Computed values

| compound | space group | case | functional | remark | result | observed |
|---|---|---|---|---|---|---|
| PbZn3STe3 | No. 160 | on the lattice of HgZn3STe3 | DFT (PBEsol) | - | computed smallest direct gap 0.771 eV | - |
| K2AcSbSe4 | No. 10 | - | PET-OMat-S (machine-learned potential) | - | formation energy -1.2 eV per atom | - |
| Cd3Al3SbAs2Se3 | No. 8 | - | DFT-LDA | - | formation energy -0.5 eV per atom | - |
| otavite (CdCO3) | No. 167 | at 1.5 GPa | DFT (PBEsol) | - | compression modulus 110 GPa | CdCO3 (calcite structure, R-3c): bulk modulus 97 GPa (powder, 300 K, high-pressure energy-dispersive XRD) |
| Si2GeAl | Cm | on the lattice of Si2GeSn | r2SCAN meta-GGA | - | electronic DOS in a window of about ±0.2 eV centered on the Fermi energy 0.346 states/eV per atom; ⟨vF⟩ 7.794 10⁵ m/s; direction-averaged ωp 6.146 eV; direction-averaged ρλ 12.41 10⁻¹⁶ Ω m² | - |
| LaCoAs | I41md | - | PBEsol+DMFT | - | largest paramagnetic-state d-shell local moment at long times 0.606 μB; maximum equal-time d-shell moment 1.523 μB; effective mass enhancement 1.818 | - |
| Ti6Ga2C | No. 123 | +2% uniaxial strain along [001] | LDA (VWN) | - | electronic DOS in a window of about ±0.2 eV centered on the Fermi energy 1.059 states/eV per atom | - |
| ZnSbAs | No. 156 | on the lattice of HgSbAs | HSE06 hybrid DFT | without LO-TO splitting | top zone-centre optical mode 182 1/cm | - |
| W2VB4 | No. 71 | - | PET-OMAD-S (machine-learned potential) | - | lowest optical phonon frequency at Γ (imaginary shown as negative) 141.9 1/cm | - |
| Sb4AlNAs4 | I-4 | - | DFT-LDA | - | electronic DOS in a window of about ±0.2 eV centered on the Fermi energy 0.150 states/eV per atom | - |
| YNiGe2 | No. 38 | - | r2SCAN meta-GGA | - | density ρ 6.002 g cm⁻³; mean nearest-neighbour distance 2.441 Å; cell length a 4.059 Å; lattice constant b 6.107 Å; lattice parameter c 6.537 Å; Ge-site bond distance averaged over the first neighbor shell 2.243 Å | - |
| MgGa2 | C2/c | - | r2SCAN meta-GGA | - | formation energy 0.0 eV per atom | MgGa2 (phase not stated): formation enthalpy -34.2 kJ/mol, or -0.11815 eV/atom (referred to solid Mg and solid Ga) |
| L12 NbRu3 | Pm-3m | - | MACE-MPA-0 (machine-learned potential) | - | lowest optical phonon frequency at Γ (imaginary shown as negative) 65.49 1/cm | - |
| Cd2I3Cl3 | C2 | +1% biaxial strain in the (001) plane | sX-LDA | - | computed smallest direct gap 3.145 eV | - |
| ordered Ba0.5Sr0.5Cu | No. 123 | - | PBEsol+D3(BJ) | doubtful: it includes the strain energy of another functional's geometry | formation energy 0.2 eV per atom | - |
| monoclinic NiP2 | - | +3% biaxial strain in the (010) plane, other dimensions held | HSE06 hybrid DFT | doubtful: the k-points may have missed a band edge, or a crossing of bands | computed energy gap 1.3 eV | unstrained NiP2 (monoclinic, C2/c): band gap 0.5 eV (polycrystal, thermal gap extrapolated to 0 K, resistivity vs temperature) |
| V3NbC2N2 | Pmm2 | - | r2SCAN meta-GGA | - | density ρ 6.513 g cm⁻³; mean nearest-neighbour distance 2.106 Å; cell length a 2.703 Å; lattice constant b 2.850 Å; lattice parameter c 9.856 Å; ⟨d⟩ from the V site to its 6 NNs 2.107 Å | - |
| NaS | Immm | - | SCAN+rVV10 | - | V/N 23 Å³ per atom | NaS (R-3m): volume 26.23 Å³/atom (diffraction) |
| CdP2 | No. 98 | - | r2SCAN meta-GGA | - | cell length a 7.751 Å; lattice parameter c 4.479 Å; density ρ 4.304 g cm⁻³; mean nearest-neighbour distance 2.345 Å; average bond length from P to its 4 closest atoms 2.417 Å | a = 7.683, c = 4.46 Å (X-ray diffraction); CdP2 (α, Pna21): density 4.18 g/cm³ (single crystal, X-ray) |
| InGe2SbSe5 | No. 156 | - | DFT-LDA | doubtful: it includes the strain energy of another functional's geometry | formation energy -0.3 eV per atom | - |
| Mg2VN3 | No. 15 | on the lattice of Mg2TaN3 | HSE06 hybrid DFT | - | computed energy gap 1.4 eV | - |
| TiCl3 | No. 148 | at 3 GPa | r2SCAN+D3(BJ) | - | lowest optical phonon frequency at Γ (imaginary shown as negative) -705.5 1/cm | - |
| HfZrO4 | Cmmm | +1.5% biaxial strain in the (100) plane | r2SCAN meta-GGA | - | E(ε) − E(0) 9.448 meV per atom; ⟨σ∥⟩ (tension positive) 8.049 GPa | - |
| Zn2SiO4 | No. 121 | +1% uniaxial strain along [001], other dimensions held | DFT (PBEsol) | - | E(ε) − E(0) 0.189 meV per atom; tension-positive uniaxial stress 1.297 GPa | - |